tetragonal Al2YLaO6 (I-42m, tetragonal), uniaxially strained by -3.6% along [100], zero transverse strain / HSE06@PBE / computed Eg^dir: 5.281 eV
SiC (R-3m) / AM05 / computed Eg^dir: 1.764 eV; vs measured: SiC (cubic, F-43m): smallest direct gap = 6.0 eV (300 K)
orthorhombic AlB5As6 (Amm2, orthorhombic) / DFT-LDA / formation energy: 0.50 eV atom⁻¹
monoclinic Ga6AsSb5 (Cm, monoclinic) / PET-MAD-S 1.6 (machine-learned potential) / Debye temperature from elastic constants: 260.2 K
trigonal MoVSSeTe2 (P3m1, trigonal), external pressure of 1 GPa / PBE+D3(BJ) / relative change in volume ΔV/V0: -1.913 %
La2MoSbS2 (P-4m2) / MACE-MPA-0 (machine-learned potential) / second-order elastic constant C11: 107.0 GPa / second-order elastic constant C12: 83.29 GPa / second-order elastic constant C13: 44.75 GPa / second-order elastic constant C33: 132.0 GPa / second-order elastic constant C44: -1.27 GPa
thortveitite-type cadmium diarsenate / GGA-PBEsol / mass density: 5.292 g/cm3 / avg. NN distance rNN: 1.800 Å / unit-cell edge length a: 6.984 Å / unit-cell edge length b: 9.097 Å / cell length c: 4.906 Å / β angle of the conventional unit cell: 101.6 degrees; vs measured: a = 6.945, b = 9.037, c = 4.853 Å (X-ray diffraction, on the paper's own axes)
monoclinic Al3Sc2YN6 (Cm, monoclinic) / r²SCAN / hole effective mass mh* harmonically averaged over directions: 0.488 m0
rhombohedral NbTaNa2O6 (R3, rhombohedral), biaxially strained by +1.5% in the (0001) plane / SevenNet-0+D3(BJ) (machine-learned potential) / strain energy per atom: 3.823 meV/atom / ⟨σ∥⟩ (tension positive): 3.351 GPa
C15 Zn2Zr (Fd-3m, cubic) / r²SCAN / Poisson's ratio from the Hill-averaged bulk and shear moduli: 0.271 / aggregate compressional wave velocity VP: 5.119 km s⁻¹ / polycrystalline shear wave velocity: 2.871 km s⁻¹ / Debye temperature from elastic constants: 373.6 K; vs measured: Debye temperature = 327 K (cubic Laves, MgCu2 type, calorimetric, low-temperature heat capacity)
rhombohedral Ni3ISn2N (R3m, rhombohedral), uniaxially strained by -1.5% along [1-100], zero transverse strain / MACE-MPA-0 (machine-learned potential) / strain energy per atom: 0.864 meV/atom / σ_uniaxial (tensile > 0): -1.079 GPa
monoclinic Cu2MnNaF7 (C2/c, monoclinic) / PBE+U / magnetic moment per atom: 0.00 μB/atom